Calculated properties

formula	space group	system	functional	theoretical smallest direct gap [eV]	measured
alpha-gallium sesquioxide	R-3c, #167	(0001) face, 4.5 Å film	r2SCAN	2.921	bulk Ga2O3 (corundum, R-3c): smallest direct gap 5.32 eV
Hg2SeTe	P3m1	(11-20) surface, 6.9 Å film	PBE	0.982	-
FeOCl-type zirconium nitride iodide	-	ultrathin sheet, 2 layers	LDA (VWN)	1.199	-
GaAl4As5	Imm2	-	HSE06@PBE	2.100	-
AlBN2	R3m	(11-20) surface, 8.5 Å film	r2SCAN	3.090	-
tetragonal NbNO	I4_1md, #109	(100) face, 5.9 Å film	HSE06@PBE	2.672	NbNO (P21/c): band gap 2.3 eV (film, 40 nm, (100) face, absorption edge from transmittance and reflectance)
BaSrO2	R-3m	-	vdW-DF-cx	2.607	-
orthorhombic KAuS (potassium gold sulfide)	Cmcm, #63	(100) face, 15.7 Å film	WC	1.991	-
CuPt-type InGaP2	-	(11-20) face, 8.1 Å film	PBE0@PBE	2.813	bulk Ga0.5In0.5P (CuPt-ordered, R3m): band gap 1.85 eV (298 K, ordered alloy, smallest gap observed)
tetragonal K2HgO2 (potassium mercury oxide)	I4/mmm, #139	-	PBEsol	2.189	-
monoclinic Ti2Sn3S10 (titanium tin sulfide)	C2/m, #12	ultrathin sheet, 2 layers	vdW-DF-cx	0.823	-
trigonal HfSSe	P3m1, #156	ultrathin sheet, 2 layers	LDA	1.377	-
α-germanium(II) selenide	-	-	LDA	0.791	smallest direct gap 1.21 eV (orthorhombic layered, 300 K, photoreflectance)
orthorhombic InGaAlAs3 (indium gallium aluminum arsenide)	Imm2, #44	(100) face, 4.1 Å film	PBEsol+D3	1.440	-
monoclinic YAl3N4 (yttrium aluminum nitride)	C2/m, #12	(100) face, 9.9 Å film	HSE06@PBE	2.395	-
orthorhombic SnGeSe2	Pmc2_1, #26	-	rev-vdW-DF2	0.875	-
LiCuS	P42/mmc	-	PBEsol+U	1.083	-
monoclinic digallium trisulfide	-	(010) face, 13.1 Å film	HSE06@PBE	2.731	bulk Ga2S3 (Cc): band gap 3.4 eV
monoclinic Cd5Se2Te3	Cm, #8	(010) face, 4.6 Å film	HSE06	2.705	-
1T-hafnium(IV) selenide	P-3m1, #164	ultrathin sheet, 4 layers	PBE	1.382	bulk HfSe2 (1T, P-3m1): smallest direct gap 2.02 eV (reflectivity)
trigonal SnGe2Se2Te	P3m1, #156	(11-20) face, 6.2 Å film	optB88-vdW	0.979	-
monoclinic ZnSnAsP	Cc, #9	-	PBEsol	0.329	-
monoclinic HfZrS4 (hafnium zirconium sulfide)	P2_1/m, #11	(010) face, 3.8 Å film	PBE	1.954	-
WZ indium monoarsenide	-	(10-10) face, 14.9 Å film	PBE0+D3(BJ)	1.685	InAs (wurtzite, P63mc): band gap 0.48 eV (nanostructure, 10 K, polarized photocurrent spectroscopy)